{"formula": "AlB6N4P3", "sg": "R3m", "case": "Si substituting for P (Si_P) (site 2 of 3), dopant: Si, 16.7%", "xc": "r²SCAN", "calculated occupied-unoccupied gap [eV]": 0.000}
{"formula": "Tl2PtCl4Br2(101)", "sg": "I4/mmm", "case": "11.4 Å slab", "xc": "HSE06", "IP [eV]": 7.39}
{"formula": "Ga2AlAsTe3", "sg": "Cm", "xc": "LDA", "remark": "doubtful: it includes the strain energy of another functional's geometry", "formation energy from the elements [eV atom⁻¹]": -0.29}
{"formula": "δ′-NbN", "sg": "P63/mmc", "case": "W substituting for Nb, 1 in 18", "xc": "OFR2", "remark": "doubtful: it includes the strain energy of another functional's geometry", "substitution energy E_sub [eV]": 2.10}
{"formula": "Nb2Cr6Sn", "sg": "Immm", "xc": "r²SCAN", "ρ_calc [g/cc]": 8.249, "nearest-neighbor distance averaged over all atoms [angstrom]": 2.512, "unit cell dimension a [angstrom]": 2.986, "b-axis lattice constant [angstrom]": 8.959, "c [angstrom]": 9.278, "average bond length from Nb to its 14 closest atoms [angstrom]": 2.805}
{"formula": "ordered CdS0.2Se0.8", "sg": "I-4", "case": "neutral Se interstitial (Se_i), supercell size: 30 atoms", "xc": "PBE0", "calculated widest DOS gap near the Fermi level E_F [eV]": 2.001, "calculated occupied-unoccupied gap [eV]": 2.001}
{"formula": "W3MoS4Se2Te2", "sg": "P3m1", "case": "neutral Mo antisite on the Se site (Mo_Se) (site 2 of 2), relative to the pure elements, supercell of 36 atoms", "xc": "GGA-PBEsol", "remark": "doubtful: it includes the strain energy of another functional's geometry", "defect formation enthalpy ΔH_f [eV]": 4.96}
{"formula": "MnNiSn(110)", "sg": "F-43m", "case": "8.2 Å slab", "xc": "PBEsol+DMFT", "largest persistent d-electron local moment in the paramagnet [μ_B]": 3.881, "largest unscreened (instantaneous) d-shell local moment [μ_B]": 3.968}
{"formula": "Ta2WGe3Si3(001)", "sg": "C2", "case": "13.2 Å slab", "xc": "r²SCAN", "surface energy [J m-2]": 1.95}
{"formula": "Ba2SrGa", "sg": "P4/mmm", "xc": "GGA-PBEsol", "min. optical phonon freq. at Γ (imag. as negative) [1/cm]": 47.67}
{"formula": "Ag2HgGeSeTe3", "sg": "Cm", "xc": "r²SCAN", "minimum distance between any two atoms [angstrom]": 2.378}
{"formula": "AsP5", "case": "neutral missing P atom (V_P) (site 4 of 5) in a sheet, supercell size: 30 atoms", "xc": "GGA-PBEsol", "remark": "doubtful", "IP [eV]": 4.99}
{"formula": "WAg", "sg": "Cmme", "case": "(100) surface, 7.9 Å film", "xc": "r²SCAN+SOC", "surface energy [J m-2]": 1.93}
{"formula": "PbSn2S2Se(001)", "sg": "Cmc2_1", "case": "8.8 Å slab", "xc": "HISS", "remark": "doubtful: it includes the strain energy of another functional's geometry", "surface energy [J m-2]": 0.09}
{"formula": "AgInSn3(001)", "sg": "C2/m", "case": "5.8 Å slab", "xc": "r²SCAN", "surface energy [J m-2]": 0.34}
{"formula": "Ba2Zn4AlSn3", "sg": "P-4m2", "xc": "r²SCAN", "calculated E_g [eV]": 0.00}
{"formula": "hexagonal Gd2O3", "sg": "P-3m1", "xc": "HISS", "calculated widest DOS gap near the Fermi level E_F [eV]": 5.953, "calculated occupied-unoccupied gap [eV]": 5.953, "maximum site-projected spin moment [μ_B]": 6.917, "observed": "Gd2O3 (Ia-3): band gap = 5.4 eV (at an unstated temperature)"}
{"formula": "HfNbCN", "sg": "P3m1", "case": "Mo substituting for Hf (Mo_Hf) (next to 6 N), dopant: Mo, 25%", "xc": "LDA", "electronic density of states near the Fermi level (within about 0.4 eV) [states/eV per atom]": 0.404}
{"formula": "Al7P2As3Sb2", "sg": "R3m", "case": "neutral missing P atom (V_P) (site 2 of 2), supercell size: 56 atoms", "xc": "r²SCAN", "remark": "doubtful", "total spin moment m_s of the cell [μ_B]": 0.333, "maximum site-projected spin moment [μ_B]": 0.025}
{"formula": "Ba4PtAg2", "sg": "C2/m", "xc": "GGA-PBEsol", "θ_D^el [K]": 137.7}
{"formula": "MgZr3N", "sg": "Pm-3m", "case": "Bi substituting for Zr (Bi_Zr), site fraction 1/24", "xc": "HSE06", "substitution energy E_sub [eV]": 3.10}
{"formula": "Ti3NbAl12", "sg": "Im-3m", "xc": "GGA-PBEsol", "electronic density of states near the Fermi level (within about 0.4 eV) [states/eV per atom]": 0.586, "alloy formation enthalpy from the Pm-3m parent compounds TiAl3 and NbAl3 [meV per atom]": -0.178}
{"formula": "Cd4Hg4TeS7", "sg": "P1", "xc": "Stillinger-Weber (force field)", "atomic volume [Å³/atom]": 26.0}
{"formula": "Ca3YPt4", "sg": "I4/mmm", "case": "neutral missing Ca atom (V_Ca) (8-fold site), supercell size: 32 atoms", "xc": "HSEsol", "electronic density of states near the Fermi level (within about 0.4 eV) [states/eV per atom]": 0.209}
{"formula": "TiNiCu4Al2", "sg": "Pmmm", "xc": "optB86b-vdW", "electronic density of states near the Fermi level (within about 0.4 eV) [states/eV per atom]": 0.588}
{"formula": "Fe9Mo3Co2", "sg": "Amm2", "xc": "r²SCAN", "remark": "doubtful", "electronic density of states near the Fermi level (within about 0.4 eV) [states/eV per atom]": 0.615, "spin polarization ratio near the Fermi energy [%]": 5.16, "maximum site-projected spin moment [μ_B]": 3.074, "alloy formation enthalpy from the I4/mmm parent compounds Fe6Co and Mo6Co [meV per atom]": 121.0}
{"formula": "Ca2NiAgC", "sg": "P4/mmm", "xc": "PET-OMat-S (machine-learned potential)", "Voigt–Reuss–Hill shear modulus [GPa]": 36.10, "aggregate Young's modulus Y (VRH) [GPa]": 91.76, "stiffness matrix element C11 [GPa]": 121.8, "stiffness matrix element C12 [GPa]": 20.22, "stiffness matrix element C13 [GPa]": 23.79, "stiffness matrix element C33 [GPa]": 255.3}
{"formula": "WMoAl10", "sg": "P312", "case": "Cd substituting for Al (site 1 of 5), 1 in 30", "xc": "GAM", "electronic density of states near the Fermi level (within about 0.4 eV) [states/eV per atom]": 0.215}
{"formula": "Cs4Au4I7Br5", "sg": "Cmm2", "xc": "SCAN", "remark": "doubtful: the cells may differ in a second way, such as a distortion that only some of them made, so their differences needn't come from the stated change", "calculated E_g [eV]": 0.47}
{"formula": "TiTa2Nb5", "sg": "I4/mmm", "case": "neutral missing Nb atom (V_Nb) (next to 8 Nb), supercell size: 32 atoms", "xc": "GGA-PBEsol", "electronic density of states near the Fermi level (within about 0.4 eV) [states/eV per atom]": 1.459}
{"formula": "PtZn7", "sg": "Fm-3m", "xc": "HSE06", "bulk elastic modulus [GPa]": 106}
{"formula": "Ti7VMo4Co4", "sg": "Amm2", "case": "middle dopant pair", "xc": "PET-OMAD-S (machine-learned potential)", "energy of the pair relative to the two isolated defects [eV]": 0.019}